First-principles data

HgZnSeTe (space group Pmm2), constrained to the CdHgSeTe lattice by PBE → mean distance to the nearest neighbour 2.722 Å, mean distance from the Zn site to its 4 nearest neighbours 2.706 Å
H$_{2}$CdO$_{2}$ (space group P-3m1) by PBE+D2 (remark: doubtful: it includes the strain energy of another functional's geometry) → energy of formation -1.07 eV/atom; vs lab value: formation enthalpy = -560.7 kJ/mol (298 K, precipitate)
PtAu (space group P-6m2) by PW91 → density of states within about 0.2 eV of the Fermi level 0.537 states/eV per atom, mean Fermi velocity 6.822 10⁵ m/s
AgK$_{5}$S$_{3}$ (space group P-62m) by LDA (remark: doubtful: it includes the strain energy of another functional's geometry) → energy of formation -0.88 eV/atom
ZrTiSi2 (space group Pmn21), -0.5% biaxial strain in the (001) plane by RPBE → density of states within about 0.2 eV of the Fermi level 0.297 states/eV per atom
InNaGeS$_{4}$ (space group P6$_{3}$), P = 2 GPa by PBE → mean electron mass 0.18 m_e
fluorite-type Al$_{2}$Pt by MS2 → energy of formation -0.86 eV/atom; vs lab value: formation enthalpy = -252 kJ/mol (quoted from the de Boer and Pretorius compilations)
Ge3N4 (space group Fd-3m), on the lattice of Si3N4 by PBE → static permittivity 12.1; vs lab value: Ge3N4 (amorphous): static permittivity = 8 (CVD film)
Hf$_{2}$MgO$_{5}$ (space group Cmcm) by r2SCAN → calculated smallest direct gap 5.518 eV
WZrCs$_{2}$Cl$_{6}$ (space group P-3m1) by HSE06@PBE → calculated band gap 0.88 eV
Ge3Si3N8 (space group P31c), +3% biaxial strain in the (0001) plane by PBEsol → energy relative to the unstrained cell 25.32 meV/atom, mean in-plane stress, positive in tension 11.72 GPa
HfZrN2 (space group C2) by SevenNet-l3i5 (machine-learned potential) → energy of formation -1.76 eV/atom
Nb$_{2}$TaP$_{3}$ (space group Cm), ordered Cm structure with 25% unlike-atom pairs by PBEsol → energy of formation -1.09 eV/atom
TiSiC$_{2}$ (space group P3m1), -3% strain applied along the [0001] axis by MACE-MPA-0 (machine-learned potential) → volume 11.8 Å³/atom
SiO$_{2}$ (space group I4/mmm), P = 6 GPa by PBEsol → lattice constant a 8.813 Å, lattice constant c 5.223 Å, density 1.968 g/cm³, mean distance to the nearest neighbour 1.590 Å, shortest distance from Si to another atom 1.587 Å; vs lab value: SiO2 (hexagonal quartz-like) at ambient pressure: density = 2.65 g/cm³
Ta$_{2}$O$_{5}$ (space group Pbam) by r2SCAN (remark: doubtful: it includes the strain energy of another functional's geometry) → energy relative to the Pmm2 structure 73.88 meV/atom
Al$_{5}$Ni$_{2}$CoPt$_{2}$ (space group C2/m), -1.6% strain applied along the [010] axis by PBEsol → density of states within about 0.2 eV of the Fermi level 0.435 states/eV per atom, energy relative to the unstrained cell 1.461 meV/atom, uniaxial stress, positive in tension -2.061 GPa
Al2TeSe, sheet by PBEsol → calculated smallest direct gap 1.811 eV
RbCs$_{2}$F$_{3}$ (space group I4/mmm) by SevenNet-l3i5 (machine-learned potential) → elastic constant C44 9.56 GPa
MoWN$_{2}$ (space group Imm2), -1% strain applied along the [100] axis by r2SCAN → lattice constant a 2.823 Å, lattice constant b 11.48 Å, lattice constant c 4.954 Å, density 12.74 g/cm³, mean distance to the nearest neighbour 2.166 Å, shortest distance from Mo to its first shell of neighbours 2.170 Å
HfZrTi2Se8 (space group Cmm2) by revTPSS (remark: doubtful: it includes the strain energy of another functional's geometry) → energy of formation -1.11 eV/atom
cubic perovskite TaNaO$_{3}$ by PET-OMat-S (machine-learned potential) → volume 12.6 Å³/atom; vs lab value: volume = 12.15 Å³/atom (diffraction)
Sb$_{2}$Al$_{3}$As$_{5}$ (space group R3m) by PBE → volume 27.5 Å³/atom
Zn2SiGeN4 (space group Pc) by LDA → hole mass (harmonic mean over directions) 1.032 m_e